compound & space group & functional & result & measured \\
\hline
Ta3VMo & C2/m & DFT (r2SCAN) & Drude plasma energy ħΩ_p 3.55 eV; Fermi velocity v$_F$ (rms) 3.18 ×10⁵ m/s; resistivity–mean free path product (ρλ) 13.8 ×10⁻¹⁶ Ω m²; lowest Drude plasma frequency 3.25 eV; ω$_p$,max 4.06 eV; product of resistivity and electron mean free path along the most favourable axis 10.9 ×10⁻¹⁶ Ω m² & - \\
C$_{18}$H$_{28}$N$_2$O$_9$ & C2, No. 5 & r2SCAN + spin-orbit coupling & spin-splitting energy ΔE (VB) 0.00 meV; magnitude of the conduction-band spin splitting 0.00 meV & - \\
SeS2 & P1 & r2SCAN+rVV10 & energy above the ground-state hull 107 meV/atom; cohesive energy 2.84 eV/atom; crystallographic density D$_x$ 2.81 g/cc & - \\
half-Heusler TiPdSn & - & DFT (r2SCAN) & nearest-neighbour bond length d(Pd–Sn) 2.67 Å; nearest-neighbour bond length d(Ti–Pd) 2.67 Å & - \\
Y11Mg9Pt4 & Cmmm & DFT (r2SCAN) & heat of formation -0.57 eV/atom & - \\
Ti$_2$Ir$_3$Pt$_3$ & Pmmm, No. 47 & DFT (r2SCAN) & V/N 14.6 Å^3/atom & - \\
VNiRhPt & I-4m2 & DFT (r2SCAN) & number of electrons in occupied 5d states per Pt atom 8.9; platinum 5d band centre (filled states only, Fermi level at zero) -4.26 eV & - \\
MoCo2B4 & Immm & DFT (r2SCAN) & V/N 8.1 Å^3/atom & volume 8.34 Å³/atom (diffraction) \\